Calculated properties

cobalt(II) niobate (CoNb2O6) (Pbcn) / r²SCAN / net spin moment 0.3 Bohr magnetons per atom
tolbachite (CuCl2) (C2/m) / r2SCANh / computed min. direct gap 2.45 eV
NaVSi2O6 pyroxene / B3LYP / volume per atom 11 A^3/atom; vs experiment: volume = 10.67 Å³/atom (296 K, diffraction)
Tl2SnS3 (C2/m) / r2SCAN0 / cell length a 23.682 Å / lattice parameter b 3.849 Å / c 7.451 Å / beta 91.90 deg
tetragonal spinel trimanganese tetroxide / optB88-vdW / spin magnetic moment of Mn 3.72 Bohr magnetons; vs experiment: ordered moment = 3.05 μB (hausmannite, for Mn, 29 K, octahedral B site)
disodium hexatitanate (Na2Ti6O13) (C2/m) / r2SCAN+rVV10 / binding energy per atom relative to free atoms 6.47 eV per atom
AgNbO3 (Pbcm) / vdW-DF-cx / heat of formation -1.9 eV per atom
Yb2Ni12P7 (P-6) / r2SCANh / Debye temperature θD 414 K
molybdenum(III) bromide (MoBr3) (Pmmn) / revPBE (remark: it relaxed far from the starting structure; in its own antiferromagnetic order) / net spin moment 0.0 Bohr magnetons per atom
La10OSe14 (I41/acd) / HSE06+D3 / heat of formation -2.5 eV per atom
PrAs (Fm-3m) / r2SCANh / heat of formation -1.8 eV per atom; vs experiment: formation enthalpy = -73.4 kcal/mol (NaCl structure)
GaV4S8 (F-43m) / LDA / net spin moment 0.0 Bohr magnetons per atom; vs experiment: saturation moment per atom = 0.062 μB